Simulation summary

ZrSiC₂ in R3m, +1.5% uniaxial deformation along [0001] / DFT (PBEsol) (remark: doubtful) / orientationally averaged electronic relative permittivity εr,∞ 15.07 / directionally averaged long-wavelength refractive index 3.882
indium aluminum nitride InAlN₂ in P3m1, -4.5% [0001] uniaxial strain, lateral dimensions fixed / DFT (PBEsol) (remark: doubtful) / orientationally averaged electronic relative permittivity εr,∞ 5.936
rocksalt PbTe, +1% uniaxial deformation along [001] / DFT (PBE) (remark: doubtful) / orientationally averaged electronic relative permittivity εr,∞ 26.02 / directionally averaged long-wavelength refractive index 5.101; vs lab value: unstrained PbTe (Fm-3m): electronic permittivity 32.8, refractive index 5.66 (at 10000 nm, 300 K)
Cd₄S₃Se in P3m1, -1% (0001) biaxial strain / DFT (PBE) (remark: doubtful) / orientationally averaged electronic relative permittivity εr,∞ 6.611 / directionally averaged long-wavelength refractive index 2.571; vs lab value: CdSe0.25S0.75 (alloy, P63mc): refractive index 2.32 (film, transmission)